DFT-PBEsol predicts that P substituting for C (site 4 of 6) in MoSiC2 (space group P3m1) (1 in 24) has a lattice parameter a of 3.096 Å, a cell length c of 16.84 Å, a doped-site bond distance d<sub>avg</sub>, averaged over the 4 nearest neighbours of 2.335 Å and a relative change in volume per atom of 1.592 %. PBE0@PBE predicts that the (001) surface of rutile MgF2 (space group P42/mnm) (7.7 Å film) has a conduction band minimum below the vacuum level of 1.2 eV. DFT-PBEsol gives a slab model of the (010) surface of FeB<sub>4</sub> (about 8 Å thick, with Ga for the outermost B) a total magnetic moment per atom of 0.1 Bohr magnetons per atom. PET-MAD-S 1.6+D3(BJ) (machine-learned potential) gives Ti substituting for Nb in Li2NbBiO6 (space group R-3) (1 in 4) a ΔE<sub>sub</sub> of 1.3 eV. DFT-r2SCAN predicts that hexagonal Mn<sub>3</sub>Pd<sub>3</sub>SiGe<sub>2</sub> (space group P-62m, no. 189) has an E<sub>f</sub> of -0.5 eV per atom. DFT-PBEsol predicts that orthorhombic Ti<sub>2</sub>HfCN<sub>2</sub> (space group Immm, no. 71) (under -0.8% of biaxial strain in the (100) plane (on the ordered crystal's own axes)) has a lattice parameter a of 3.080 Å, a lattice parameter b of 4.355 Å and a cell length c of 9.097 Å. DFT-PBEsol gives the point defect Zn<sub>Al</sub> in rhombohedral Li<sub>3</sub>Al<sub>2</sub> (space group R-3m, no. 166) (25% Zn) a lattice parameter a of 4.398 Å, a cell length c of 13.89 Å, a doped-site bond distance d<sub>avg</sub>, averaged over the 14 nearest neighbours of 2.888 Å and a relative change in volume per atom of -2.236 %. DFT-PBEsol predicts that the point defect Sn<sub>Pt</sub> (q = 0) in hexagonal Pt<sub>2</sub>Sn<sub>3</sub> (space group P6<sub>3</sub>/mmc, no. 194) (30-atom cell) (remark: doubtful) has a DOS within ~0.4 eV of E<sub>F</sub> of 0.361 states/eV per atom. DFT-PBE predicts that a (010)-oriented orthorhombic HfTa<sub>2</sub>NbO<sub>8</sub> surface (space group Imm2, no. 44) (10.5 Å film) has a DOS within ~0.2 eV of E<sub>F</sub> of 0.394 states/eV per atom. PET-OMat-S (machine-learned potential) gives Ta substituting for Mo in WMoSe4 (space group P-6m2) (1 in 4) (remark: doubtful: it includes the strain energy of another functional's geometry) a ΔE<sub>sub</sub> of -0.4 eV. r2SCAN+rVV10 gives monoclinic W<sub>2</sub>MoS<sub>3</sub>Se<sub>3</sub> (space group Cm, no. 8) (remark: doubtful) a m<sub>e</sub>* of 0.54 m₀. revTPSS predicts that Li4Na2HgPb (space group P4/mmm) has a DOS within ~0.4 eV of E<sub>F</sub> of 0.392 states/eV per atom. DFT-PBEsol predicts that a 2D sheet of HfZrO<sub>3</sub>Te (remark: doubtful) has a conduction band minimum below the vacuum level of 4.1 eV. DFT (LDA) predicts that a (100)-oriented orthorhombic Au<sub>3</sub>In surface (space group Pmmn, no. 59) (4.7 Å film) has a WF of 5.0 eV. PBEsol+SOC predicts that the (0001) surface of trigonal Te (space group P3121) (15.9 Å film) (remark: doubtful: it includes the strain energy of another functional's geometry) has a surface energy per unit area of 0.4 J m⁻². DFT-HSE06 gives rhombohedral MgSnN<sub>2</sub> (space group R3m, no. 160) a calculated smallest valence-to-conduction band gap at the same k-point of 0.714 eV. When MgSnN2 (alloy, Fm-3m) is measured, the band gap is 2.3 eV.